Within DFT (PBEsol), cuprite (red copper oxide) (+1.2% biaxial strain in the (111) plane) is found to have a strain energy of 0.207 meV atom⁻¹ and a half-trace of the in-plane stress tensor (compression negative) of 0.271 GPa.

A sheet of Ga2SeS was studied in DFT (PBE), where its softest optical mode frequency at q = 0 (negative if unstable) equals 60.81 cm-1.

Within r2SCAN meta-GGA, tetragonal NaTiAs [#129] is found to have a D(E) averaged from about 0.2 eV below to about 0.2 eV above E$_F$ of 0.773 states/eV per atom, a G$_{VRH}$ of 24.24 GPa, an aggregate Young's modulus Y (VRH) of 62.45 GPa, a stiffness matrix element C11 of 89.67 GPa, a stiffness matrix element C12 of 28.29 GPa and a stiffness matrix element C13 of 33.61 GPa.

Measurements on GaP (P63mc) find a band gap of 2.19 eV (nanostructure, film, 10 K, photoluminescence excitation). Within GW (G₀W₀@LDA), 2H-gallium monophosphide is found to have a calculated E$_{gap}$ of 2.0 eV.

KNbO3 [Pm-3m] was studied in GW (G₀W₀@PBE), where its calculated E$_{gap}$ equals 2.3 eV.

As measured, Pb2FeTaO6 (alloy, R3m) at ambient pressure has an ordered moment of 3.08 μB (for Fe, 10 K, neutron powder diffraction). Within DFT (PBEsol), cubic lead ferrotantalate (Pb$_2$FeTaO$_6$) [#225] (at 4 GPa) is found to have a D(E) averaged from about 0.2 eV below to about 0.2 eV above E$_F$ of 0.155 states/eV per atom and a highest spin moment of any atom of 3.927 μB.

Within DFT (PBE), orthorhombic ZrTaTi$_6$Si$_8$ [#25] (at 8 GPa) is found to have a calculated E$_{gap}$ of 0.0 eV.

Within DFT (PBE), orthorhombic TaVO$_5$ [#26] (remark: doubtful: it includes the strain energy of another functional's geometry) is found to have an enthalpy of formation of -2.4 eV/atom.

cubic NaLaZr$_2$O$_6$ [#225] was studied in DFT (PBEsol) (remark: doubtful: it includes the strain energy of another functional's geometry), where its ΔE relative to Imm2 equals 126.6 meV atom⁻¹.

Nb4ZrN5 [R-3m] (at 6 GPa) was studied in SCAN, where its D(E) averaged from about 0.2 eV below to about 0.2 eV above E$_F$ equals 0.403 states/eV per atom.

CdI2-type platinum(IV) selenide was studied in rev-vdW-DF2, where its softest optical mode frequency at q = 0 (negative if unstable) equals 164.3 cm-1.

monoclinic In$_2$Al$_2$S$_5$O [#5] (+2% uniaxial strain along [100], other dimensions held) was studied in DFT (PBEsol), where its average distance from each atom to its closest neighbor equals 2.262 Å, its shortest Al–neighbor distance in the first coordination shell equals 2.042 Å and its longest Al–X distance (X = first-shell neighbor) equals 2.042 Å.

In the lab, ZrC (Fm-3m) shows a density of 6.7 g/cm³ (ceramic, bulk density). hexagonal zirconium(IV) carbide (ZrC) [#194] was studied in DFT (PBE), where its calculated density equals 6.207 g/cm^3, its average distance from each atom to its closest neighbor equals 2.403 Å, its lattice parameter a equals 3.303 Å, its lattice parameter c equals 5.845 Å and its average Zr-site bond length (6 nearest neighbors) equals 2.403 Å.

Experimentally, BaS (Fm-3m) has a bulk modulus of 55.1 GPa (diamond-anvil powder XRD). rock salt barium monosulfide [#225] was studied in DFT (PBEsol), where its compression modulus equals 47 GPa.

Within DFT (PBEsol), orthorhombic Zn$_7$SnS$_4$Se$_4$ [#65] is found to have a calculated density of 5.917 g/cm^3, an average distance from each atom to its closest neighbor of 2.570 Å, a lattice parameter a of 7.400 Å, a lattice parameter b of 14.82 Å, a lattice parameter c of 5.223 Å and an average Zn-site bond length (6 nearest neighbors) of 2.606 Å.

NbW3S4Se4 [Pm] was studied in r2SCAN meta-GGA (remark: doubtful), where its D(E) averaged from about 0.4 eV below to about 0.4 eV above E$_F$ equals 0.232 states/eV per atom.

Measurements on MgAg3 (Pm-3m) find a volume of 17.34 Å³/atom (diffraction). Within DFT (PBE), L12 MgAg$_3$ is found to have a cell volume per atom of 18 Å³/atom.

Within r2SCAN meta-GGA, TiGeO4 [F-43m] (at 6 GPa) (remark: without LO-TO splitting) is found to have a highest optical phonon frequency at Γ of 1124 cm-1.

Nb$_2$CP MAX phase was studied in PET-OMAD-S (machine-learned potential), where its cell volume per atom equals 13 Å³/atom.

Within PET-OMat-S (machine-learned potential), BaSrHf2Pd4Bi4 [#160] is found to have a G$_{VRH}$ of 25.53 GPa, an aggregate Young's modulus Y (VRH) of 66.57 GPa, a stiffness matrix element C11 of 108.6 GPa, a stiffness matrix element C12 of 47.30 GPa, a stiffness matrix element C13 of 35.57 GPa and a stiffness matrix element C33 of 70.90 GPa.

Within DFT (PBE), hexagonal HfZrMo$_2$N$_4$ [#187] (+2% biaxial strain in the (0001) plane) (remark: doubtful: the average over energy may be far from the value at the Fermi level itself, and can even change the other way) is found to have a D(E) averaged from about 0.4 eV below to about 0.4 eV above E$_F$ of 0.328 states/eV per atom.

orthorhombic CoAuInBi [#31] was studied in MS2, where its D(E) averaged from about 0.2 eV below to about 0.2 eV above E$_F$ equals 0.540 states/eV per atom.

trigonal IrCu$_2$ [#164] was studied in DFT (PBEsol), where its softest optical mode frequency at q = 0 (negative if unstable) equals 91.54 cm-1.

orthorhombic CoNiB [#69] was studied in DFT (PBE), where its total magnetic moment per atom equals 0.2 μB/atom.